Simulation summary

W3Ni2Al4 in C222 was studied in DFT (PBEsol), where its volume per atom equals 14 Å3/atom. Within DFT (PBEsol), orthorhombic ordered Zr0.5Ti1.5VN3 in Pmm2, #25 (-0.8% equibiaxial strain in (001)) is found to have a volume per atom of 9 Å3/atom. Within DFT (PBEsol), monoclinic zinc metaphosphate (ZnP2O6) in Cc, #9 (+1% [100] uniaxial strain) is found to have a volume per atom of 14 Å3/atom. When unstrained ZnP2O6 (Cc) is measured, the volume is 13.17 Å³/atom (293 K, diffraction). monoclinic NiAl7 in C2/m, #12 (-2.25% equibiaxial strain in (001)) was studied in r2SCAN meta-GGA, where its volume per atom equals 14 Å3/atom. Within SevenNet-l3i5 (machine-learned potential), hexagonal Mg14AlSb in P-6m2, #187 is found to have a volume per atom of 23 Å3/atom. rhombohedral ordered GaTe0.5Se0.5 in R3m, #160 (at 3 GPa) was studied in PBE+D3(BJ), where its volume per atom equals 25 Å3/atom. tetragonal SnAl2HfO6 in P4/mmm, #123 was studied in AM05, where its volume per atom equals 10 Å3/atom. tetragonal Ca2SnPBr3 in P4/mmm, #123 was studied in MS2, where its volume per atom equals 29 Å3/atom. Within DFT-LDA, B2 AuZn in Pm-3m is found to have a volume per atom of 15 Å3/atom. When it is measured, the volume is 15.48 Å³/atom (diffraction). Within PET-OMat-S (machine-learned potential), monoclinic PtNiGe in Pm, #6 (+1.6% equibiaxial strain in (010)) is found to have a volume per atom of 14 Å3/atom. rhombohedral W4CoNi in R-3m, #166 (at 6 GPa) was studied in DFT (PBEsol), where its volume per atom equals 15 Å3/atom. Within PBE+D3(BJ), tetragonal PrBiTe2Cl2 in P4mm, #99 (+0.5% [110] uniaxial strain) is found to have a volume per atom of 27 Å3/atom. cubic nickel oxide (at 20 GPa) was studied in DFT (PBE) (remark: doubtful), where its volume per atom equals 8 Å3/atom. When NiO (Fm-3m) at ambient pressure is measured, the volume is 9.12 Å³/atom (diffraction). orthorhombic scandium(III) selenide (Sc2Se3) in Pnma, #62 (-1% equibiaxial strain in (100)) was studied in DFT (PBE), where its volume per atom equals 21 Å3/atom. Within MACE-MPA-0 (machine-learned potential), Bi2RuFeO6 in R3 (+2% biaxial strain in the (0001) plane) is found to have a volume per atom of 13 Å3/atom. Within PET-MAD-S 1.6+D3(BJ) (machine-learned potential), Zr4S7Se in P3m1 is found to have a volume per atom of 23 Å3/atom.